DFT results

GGA-PBEsol predicts that Co₆FeMn₅ (Cmmm, orthorhombic) has a mean atomic volume of 11.1 A^3/atom.

HSE predicts that La₂SSe₃ (Imm2, orthorhombic) has a calculated E_g of 2.00 eV.

GGA-PBEsol gives the (100) facet of CuSi₂Zr (P4/nmm, tetragonal) (7.4 Å thick) a mean nearest-neighbor separation of 2.452 angstrom, a film thickness t from the outermost nuclear positions of 5.697 angstrom and a shortest interatomic distance of 2.264 angstrom.

r²SCANh gives barium aluminum oxide (C2, monoclinic) a mean atomic volume of 14.8 A^3/atom. Measurements on BaAl2O4 (P6322) find a volume of 14.82 Å³/atom (diffraction).

PBEsol+DMFT gives Fe substituting for V in Mg2VO4 (Fd-3m) (1 in 4) a largest paramagnetic-state d-shell local moment at long times of 4.702 Bohr magnetons and a largest instantaneous d-shell magnetic moment of 4.730 Bohr magnetons.

vdW-DF-cx gives Sn at the In position (10-fold site) in BaIn₉Ir₂ (P6/mmm, hexagonal) (1-in-18 replacement) a DOS near E_F (about ±0.4 eV) of 0.309 states/eV per atom.

HSE gives the (112̄0) facet of AlLa₂Pt (R3m, rhombohedral) (6.8 Å thick) a work function φ of 3.23 eV.

HSE gives Ge₄Se₄SnTe (R3m, rhombohedral) a calculated E_g of 0.42 eV.

HSE predicts that Mo₆Nb₃Si₄V₃ (P1, triclinic) has a calculated E_g of 0.00 eV.

HSE12+SOC predicts that the (110) facet of Cr₂N₂TiW (P4mm, tetragonal) (6.2 Å thick) (remark: doubtful: it includes the strain energy of another functional's geometry) has a surface energy σ of 2.38 J/m².

HSE12s gives S at the N position in Ge₂NSc₄ (I4/mmm, tetragonal) (1-in-5 replacement) a DOS near E_F (about ±0.4 eV) of 0.561 states/eV per atom.

vdW-DF3-opt2 predicts that the (110) facet of CuPt₃ (P4/mmm, tetragonal) (9.7 Å thick) has a work function φ of 5.78 eV.